With rigid-ion Morse (force field), we obtain for anatase TiO2 in I41/amd (remark: without LO-TO splitting) a top optical phonon of 776 cm⁻¹. Experimentally, it has a highest zone-centre phonon of 639 cm⁻¹ (anatase, powder, Raman).

Calculations on monoclinic Sn₂Ge₃Te₅ in C2/m with PBEsol yield a volume of 27.8 Å³ per atom.